First-principles data

AgAlCu<sub>2</sub> (Pm), ε_[010] = +1.2%, uniaxial
functional: r²SCAN
cell parameter a: 4.505 Å
lattice parameter b: 2.813 Å
lattice parameter c: 8.957 Å
mass density: 7.856 g cm⁻³
mean nearest-neighbor separation: 2.576 Å
shortest Cu–neighbor distance in the first coordination shell: 2.519 Å

In2Ga2BAs5 (R3m), -4.5% biaxial strain in the (0001) plane, other dimensions held
functional: PBEsol
N(E) within ~0.2 eV of E<sub>F</sub>: 0.079 states/eV per atom
strain energy per atom: 49.69 meV/atom
direction-averaged in-plane stress σ<sub>ip</sub> (positive for tension): -8.367 GPa

O<sub>8</sub>V<sub>2</sub>Zn<sub>3</sub> (R-3m)
functional: LDA
theoretical minimum direct energy gap: 2.904 eV
lab value: O8V2Zn3 (Cmce): band gap = 2.96 eV (powder, UV-vis absorption edge with integrating sphere)

Ir<sub>2</sub>Si<sub>3</sub> (P-4c2)
functional: PBEsol
formation energy from the elements: -0.4 eV/atom